Simulation summary

formula & space group & method & result & observed \\
\hline
CaPdSi & P21/c & r2SCAN meta-GGA & electron phonon coupling lambda 0.53; three lowest branches share of lambda 28 %; superconducting temperature 1.3 K; superconducting temperature anisotropic 1.4 K; superconducting temperature by McMillan's formula 1.5 K; superconducting temperature by Allen and Dynes formula 1.5 K & - \\
Pt5ZnP & P4/mmm & r2SCAN meta-GGA & electron phonon coupling lambda 0.32; three lowest branches share of lambda 34 %; superconducting temperature 0.00 K; superconducting temperature anisotropic 0.00 K; Sommerfeld coefficient with phonon enhancement 9.0 mJ/(K² mol of formula units); states of both spins at Fermi level 0.41 per eV per atom & - \\
IrTe$_{2}$ & #164 & r2SCAN meta-GGA & electron phonon coupling lambda 0.91; three lowest branches share of lambda 66 %; superconducting temperature 5.0 K; superconducting temperature anisotropic 5.1 K; superconducting temperature by McMillan's formula 5.3 K; superconducting temperature by Allen and Dynes formula 5.6 K & - \\
ScPdGa & #62 & r2SCAN meta-GGA & electron phonon coupling lambda 0.63; three lowest branches share of lambda 47 %; superconducting temperature 1.5 K; superconducting temperature anisotropic 1.6 K; superconducting temperature by McMillan's formula 1.8 K; superconducting temperature by Allen and Dynes formula 1.9 K & - \\
CuIn$_{2}$ & #225 & r2SCAN meta-GGA & electron phonon coupling lambda 0.32; three lowest branches share of lambda 38 %; superconducting temperature 0.00 K; superconducting temperature anisotropic 0.00 K; Sommerfeld coefficient with phonon enhancement 3.0 mJ/(K² mol of formula units); states of both spins at Fermi level 0.32 per eV per atom & - \\
LaAuIn & P-62m & PBEsol+SOC & electron phonon coupling lambda 0.26; three lowest branches share of lambda 28 %; superconducting temperature 0.00 K; superconducting temperature anisotropic 0.00 K; Sommerfeld coefficient with phonon enhancement 4.0 mJ/(K² mol of formula units); states of both spins at Fermi level 0.45 per eV per atom & - \\
BaRh$_{2}$P$_{2}$ & #139 & r2SCAN meta-GGA & electron phonon coupling lambda 0.54; three lowest branches share of lambda 26 %; superconducting temperature 1.7 K; superconducting temperature anisotropic 2.2 K; superconducting temperature by McMillan's formula 2.1 K; superconducting temperature by Allen and Dynes formula 2.1 K & superconducting temperature = 1 K (by resistivity and heat capacity, on single crystals) \\
AuCu3-type TmTl$_{3}$ & - & r2SCAN meta-GGA & electron phonon coupling lambda 0.66; three lowest branches share of lambda 35 %; superconducting temperature without 4f moments 1.5 K; superconducting temperature anisotropic without 4f moments 1.6 K; superconducting temperature by McMillan's formula without 4f moments 1.7 K; superconducting temperature by Allen and Dynes formula without 4f moments 1.7 K & - \\
YAuAl$_{3}$ & #107 & r2SCAN meta-GGA & electron phonon coupling lambda 0.27; three lowest branches share of lambda 40 %; superconducting temperature 0.00 K; superconducting temperature anisotropic 0.00 K; Sommerfeld coefficient with phonon enhancement 3.6 mJ/(K² mol of formula units); states of both spins at Fermi level 0.24 per eV per atom & - \\
DyMgIn & P-62m & r2SCAN meta-GGA & electron phonon coupling lambda 0.09; three lowest branches share of lambda 21 %; superconducting temperature without 4f moments 0.00 K; superconducting temperature anisotropic without 4f moments 0.00 K; Sommerfeld coefficient with phonon enhancement 0.98 mJ/(K² mol of formula units); states of both spins at Fermi level 0.13 per eV per atom & - \\
Zr$_{2}$Al$_{4}$C$_{5}$ & #166 & r2SCAN meta-GGA & electron phonon coupling lambda 0.29; three lowest branches share of lambda 19 %; superconducting temperature 0.00 K; superconducting temperature anisotropic 0.13 K; Sommerfeld coefficient with phonon enhancement 6.3 mJ/(K² mol of formula units); states of both spins at Fermi level 0.19 per eV per atom & - \\
FePt$_{4}$ & #87 & DFT (PBEsol) & electron phonon coupling lambda (carriers by spin, minority) 0.64; transport electron phonon coupling (carriers by spin, minority) 0.67 & - \\